Simulation summary

Within SCAN, C40 chromium disilicide (-1.5% equibiaxial strain in (0001)) is found to have a volume of 11.3 Å³ per atom. As measured, unstrained CrSi2 (P6422) has a volume of 12.02 Å³/atom (diffraction).
Within PET-OMAD-S (machine-learned potential), trigonal In2Te (P-3m1) is found to have a volume of 29.5 Å³ per atom.